Computed values

Formula, Symmetry, Case, Theory, Result, measured
Zn2Cd4PtPd, Pmm2, -, DFT (PBE), lattice constant a 3.066 Å; lattice constant b 4.579 Å; lattice constant c 10.22 Å; density 10.21 g/cm³; mean distance to the nearest neighbour 2.815 Å; mean distance from Zn to its 12 nearest neighbours 2.932 Å, -
GaAl5As6, P3m1, -, DFT (PBE), lattice constant a 4.060 Å; lattice constant c 19.88 Å, -
HfTiGa4, I-4m2, "Si substituting for Ga (next to 6 Ga, 2 Hf and 4 Ti), 1 in 16", DFT (PBEsol), lattice constant a 3.932 Å; lattice constant c 24.79 Å; mean distance from the doped site to its 12 nearest neighbours 2.830 Å; change in volume per atom -0.391 %, -
Zn4S3O, P-43m, -, DFT (PBE), lattice constant a 5.241 Å, -
SnGeSi2O8, P1, "Al at the Si position (site 2 of 2), 1 in 4", DFT (r2SCAN), lattice constant a 5.150 Å; lattice constant b 5.010 Å; lattice constant c 7.250 Å; mean distance from the doped site to its 4 nearest neighbours 1.738 Å; change in volume per atom 3.009 %, -
anti-NiAs-type niobium nitride, -, -, DFT (PBE), lattice constant a 2.983 Å; lattice constant c 5.565 Å; density 8.282 g/cm³; mean distance to the nearest neighbour 2.214 Å; shortest distance between two atoms 2.214 Å, "a = 2.967, c = 5.538 Å (diffraction); NbN (phase not stated): density 8.4 g/cm³ (298 K)"
6H-SiC, P63mc, "Al substituting for Si (site 2 of 3), 1 in 24", DFT (PBE), lattice constant a 3.098 Å; lattice constant c 15.25 Å; mean distance from the doped site to its 4 nearest neighbours 1.986 Å; change in volume per atom 0.677 %, -
Ga3PAsSb, Imm2, -, DFT (PBEsol), lattice constant a 4.057 Å; lattice constant b 4.058 Å; lattice constant c 17.20 Å; density 5.124 g/cm³; mean distance to the nearest neighbour 2.455 Å; shortest distance between two atoms 2.406 Å, -